rhombohedral Hf3ZrFe8 [R3m, No. 160] was studied in r²SCAN, where its N(E) within ~0.4 eV of E_F equals 0.488 states/eV per atom, its spin polarisation near the Fermi level equals 0.48 % and its maximum local spin moment equals 2.469 μB.

Within r²SCAN, InScGe2O7 [C2/m] (C2 order with 67% unlike pairs) is found to have an effective mass of electrons of 0.37 m₀.

ScAgTeSe [P2/m] was studied in r²SCAN, where its average distance from the Sc site to its 8 nearest neighbors equals 2.989 Å.

hcp Cu [P63/mmc] was studied in optB88-vdW, where its speed of sound (longitudinal, polycrystalline) equals 4.943 km s⁻¹, its transverse sound velocity v_t of the polycrystalline aggregate equals 2.364 km s⁻¹ and its elastic Debye temperature θ_D equals 347.5 K. When Cu (3-layer polytype, Fm-3m) is measured, the Debye temperature is 315 K (calorimetric, fitted where Cm = half of 3R). When Cu (Fm-3m) is measured, the longitudinal speed of sound is 4760 m/s (298 K, annealed). When Cu (phase not stated) is measured, the transverse speed of sound is 2325 m/s (annealed, shear waves).

Within SevenNet-l3i5 (machine-learned potential), Mn2Pd5Co [P3m1] is found to have a single-crystal elastic constant C11 of 73.45 GPa, a single-crystal elastic constant C12 of 78.75 GPa, a single-crystal elastic constant C13 of 77.42 GPa, a single-crystal elastic constant C33 of 148.8 GPa and a single-crystal elastic constant C44 of 29.34 GPa.

orthorhombic RhCoPtAl [Pmmm, No. 47] (spins up-up-down) was studied in HSE06, where its computed electronic band gap equals 0.00 eV.

cubic Ru2CoSn [F-43m, No. 216] was studied in PBEsol, where its average volume per atom equals 14.4 Å³/atom.

chalcopyrite copper aluminum selenide (-0.5% uniaxial strain along [001]) was studied in r²SCAN, where its average volume per atom equals 21.6 Å³/atom. Experimentally, unstrained CuAlSe2 (I-42d) has a volume of 21.54 Å³/atom (diffraction).

cubic MgZrRuRh [P-43m, No. 215] was studied in PET-MAD-S 1.6 (machine-learned potential), where its Voigt–Reuss–Hill shear modulus equals 72.74 GPa, its E_VRH equals 184.8 GPa, its frequency of the highest optical mode at Γ in the computed cell equals 306.6 cm⁻¹, its energy relative to the F-43m ordering equals 31.53 meV/atom, its Poisson's ratio (Voigt–Reuss–Hill average) equals 0.270 and its speed of sound (longitudinal, polycrystalline) equals 5.297 km s⁻¹.

orthorhombic Mg3Au2Zn [Cmmm, No. 65] was studied in TPSS (remark: doubtful: it includes the strain energy of another functional's geometry), where its formation enthalpy equals -0.42 eV/atom.

tetragonal YSc2Al2N5 [I4/mmm, No. 139] was studied in PET-OMat-S (machine-learned potential), where its lowest optical-branch frequency at the BZ center (negative for an imaginary mode) equals -193.8 cm⁻¹.

Within r²SCAN, GaAlBi2 [Pmm2] (+1.5% biaxial strain in the (001) plane) is found to have a cell parameter a of 4.577 Å, a b of 4.577 Å, a c-axis lattice parameter of 18.70 Å, a density of 6.545 g/cm³, a ⟨d_NN⟩ of 2.768 Å and a smallest first-neighbour distance of gallium of 2.766 Å.

Within LDA, 2H-aluminum monophosphide (-0.75% biaxial strain in the (0001) plane) is found to have a m_h* (harmonic average over directions) of 0.440 m₀, an elastic strain energy of 1.521 meV/atom and a direction-averaged in-plane stress σ_ip (positive for tension) of -1.544 GPa.

Within PET-OMAD-S (machine-learned potential), monoclinic Cu2HgSnSTe3 [Cm, No. 8] (+2% uniaxial strain along [010]) is found to have an elastic strain energy of 1.835 meV/atom and a uniaxial stress (+ tensile, − compressive) of 1.097 GPa.

tetragonal IrRh6In [P4/mmm, No. 123] was studied in LDA (remark: doubtful: it includes the strain energy of another functional's geometry), where its formation enthalpy equals -0.09 eV/atom.

Within PBEsol, Sc4CPb2 [I4/mmm] is found to have a lowest optical-branch frequency at the BZ center (negative for an imaginary mode) of 70.43 cm⁻¹.

cubic WGa12 [Im-3, No. 204] was studied in r²SCAN (remark: doubtful), where its N(E) within ~0.4 eV of E_F equals 0.204 states/eV per atom.

Within SOGGA, Ca2Ni3CuSnSi [P3m1] is found to have a formation enthalpy of -0.36 eV/atom.

monoclinic CH7N7O4 [Pc, No. 7] was studied in HSE06+D3(BJ), where its computed minimum direct energy gap equals 3.831 eV.

SnSe [Pm-3m] was studied in PET-MAD-S 1.6 (machine-learned potential), where its formation enthalpy equals -0.12 eV/atom. In the lab, SnSe (Pnma) shows a formation enthalpy of -21.5 kcal/mol (298 K).

tetragonal SnSiAs2 [I-42d, No. 122] was studied in SCAN, where its formation enthalpy equals 0.13 eV/atom.

tetragonal RhNiCu3Al5 [P4mm, No. 99] was studied in MACE-MPA-0 (machine-learned potential), where its Voigt–Reuss–Hill shear modulus equals 52.46 GPa, its E_VRH equals 140.4 GPa, its single-crystal elastic constant C11 equals 174.1 GPa, its single-crystal elastic constant C12 equals 127.8 GPa, its single-crystal elastic constant C13 equals 129.4 GPa and its single-crystal elastic constant C33 equals 183.5 GPa.

Within LDA, tetragonal U2IrC2 [I4/mmm, No. 139] is found to have a N(E) within ~0.2 eV of E_F of 1.740 states/eV per atom, a spin polarisation near the Fermi level of 37.04 % and a maximum local spin moment of 0.425 μB.

tetragonal Cr4BC [I422, No. 97] was studied in PBEsol, where its N(E) within ~0.2 eV of E_F equals 0.845 states/eV per atom.